Computed values

Within DFT (PBEsol), B2 ZnAu (Pm3̄m) is found to have an elastic modulus C44 of 58.13 GPa and a Poisson's ratio (Voigt–Reuss–Hill average) of 0.415. Experimentally, it has a C44 of 66.6 GPa (single crystal, 0 K, resonant ultrasound spectroscopy).
Within PBE0@PBE, Al₂GaN₃ (Cmc2₁) (+1.5% shear, axes [010] and [100]) is found to have a calculated direct band gap of 5.417 eV. Experiment gives Al2GaN3 (alloy, P63mc) a band gap of 4.87 eV (film, optical transmittance and reflectance).
Within RPBE, C14 Co₂Ta (P6₃/mmc) (spin-restricted) (remark: doubtful: it includes the strain energy of another functional's geometry) is found to have an energy relative to the ferromagnetically initialized state of 2.92 meV per Co atom.
Al5PAs4 (R3m) was studied in r2SCAN+D3(BJ), where its calculated direct band gap equals 2.591 eV.
Within SevenNet-l3i5 (machine-learned potential), HfTaTi2O8 (Cmmm) is found to have a frequency of the lowest Γ-point optical mode (negative values denote imaginary frequencies) of 67.06 1/cm.
Within DFT (PBE), Ba2ZrTiO6 (Pmm2) (+1% biaxial strain in the (010) plane, other dimensions held) (remark: doubtful) is found to have a direction-averaged hole mass m_h (harmonic mean) of 1.394 mₑ.
Within DFT-LDA, WMoO4 (Cm) (at 4.5 GPa) (remark: doubtful) is found to have a CBM effective mass of 0.61 mₑ.
Within DFT (PBE), TaSiC₂ (P4̄m2) is found to have a calculated band gap of 0.0 eV.
AlB₄N₅ (R3m) was studied in SevenNet-0 (machine-learned potential) (remark: without LO-TO splitting), where its highest Γ-point phonon frequency equals 1252 1/cm.
Within DFT (PBEsol), BiYBa₂O₆ (P4/mmm) (P4/mmm ordered phase, 33% dissimilar pairs) is found to have a calculated band gap of 0.0 eV.
CuSbTe₂ (copper antimony ditelluride) (Pnma) was studied in B3LYP, where its calculated band gap equals 1.1 eV.
Within DFT-LDA, W2S3Se (P3m1) (+3% uniaxial strain along [11-20]) is found to have an atomic volume of 18 Å³/atom.